Simulation summary

Hf3Rh5 in Pbam was studied in PET-OMAD-S (machine-learned potential), where its volume per atom equals 15.8 Å³ per atom. As measured, it has a volume of 15.90 Å³/atom (diffraction).
Within HSE, Ba3Sr3Ir3Al2Ga in Cm (-1.6% uniaxial strain along [010]) is found to have a volume per atom of 34.9 Å³ per atom.
Pb4HgTe5 in I4/mmm (+1% biaxial strain in the (001) plane) was studied in r²SCAN, where its volume per atom equals 34.3 Å³ per atom.
In5GaAs2Sb4 in Cm (+0.5% biaxial strain in the (010) plane) was studied in r²SCAN, where its volume per atom equals 32.0 Å³ per atom.